* Rh2Co3Ta3 (space group #38): PBEsol bulk modulus 257 GPa
* Ni2ReCa2 (space group #12): LDA (remark: doubtful: it includes the strain energy of another functional's geometry) formation energy 0.09 eV per atom
* SrB2HfO6 (space group #167): TASK calculated smallest direct gap 6.893 eV
* In4N3As (space group #6): r2SCAN volume 18.3 Å³ per atom
* BiNiIn2AgSb (space group #5): r2SCAN shortest distance from In to its first shell of neighbours 2.912 Å, longest distance from In to its first shell of neighbours 3.817 Å
* Hf2CdCaO6 (space group #44): MACE-MPA-0 (machine-learned potential) volume 13.0 Å³ per atom
* Cu3Ni2Zr (space group #191): LDA volume 12.5 Å³ per atom
* Ag2GaBS4 (space group I-4): r2SCAN mean electron effective mass 0.22 electron masses
* NaRbS (space group #129): GW (G₀W₀@PBE) calculated smallest direct gap 4.172 eV
* MgCu2SnSSe3 (space group Cm): PET-OMat-S (machine-learned potential) (remark: without LO-TO splitting) highest zone-center phonon frequency 317 cm⁻¹
* gallium monosulfide (space group #166), strained +1.12% in shear between [1-100] and [0001]: HSE06+D3(BJ) calculated smallest direct gap 2.620 eV [lab value: GaS (3-layer polytype, R-3m): band gap 2.55 eV (film, room-temperature photoluminescence)]
* TiZrSe5S (space group #6): rVV10 volume 23.1 Å³ per atom
* monoclinic V6C5 (space group C2/m): PBEsol (remark: without LO-TO splitting) highest zone-center phonon frequency 820 cm⁻¹
* NiPdGe (space group #129), -1.5% (110) biaxial strain: rev-vdW-DF2 density of states within about 0.2 eV of the Fermi level 0.172 states/eV per atom
* Hg4SSeTe2 (space group #160): r2SCAN volume 31.5 Å³ per atom
* Be2Li3NaS4 (space group #8), under 8 GPa pressure: PET-OMAD-S (machine-learned potential) volume 13.5 Å³ per atom
* CuAg4 (space group #139): HSE06 volume 16.6 Å³ per atom
* ordered Sn0.5Si0.5O2 (space group #65), (010) biaxial strain, ε∥ = +3%, ε⊥ = 0: r2SCAN mean distance to the nearest neighbour 1.883 Å, shortest distance from Si to its first shell of neighbours 1.810 Å, longest distance from Si to its first shell of neighbours 1.898 Å
* PdTi2Te3Se3 (space group #146): rVV10 formation energy -0.65 eV per atom
* cubic distrontium silicide, +1.6% (001) biaxial strain: r2SCAN density 2.959 g/cm³, mean distance to the nearest neighbour 3.334 Å, shortest distance from Sr to its first shell of neighbours 3.334 Å, longest distance from Sr to its first shell of neighbours 3.334 Å, strain normal to the (001) plane -0.481 %
* Y3AgO6 (space group P2/m), on the lattice of La3AgO6: PBEsol lowest optical phonon at the zone centre (negative if imaginary) -124.3 cm⁻¹
* In4ZrY (space group #216): PBEsol (remark: without LO-TO splitting) highest zone-center phonon frequency 245 cm⁻¹
* NbZr2HfN4 (space group #47): HSE06 (remark: doubtful: it includes the strain energy of another functional's geometry) formation energy -1.71 eV per atom
* NiAsS (space group Pmn21): r2SCAN density of states within about 0.2 eV of the Fermi level 0.594 states/eV per atom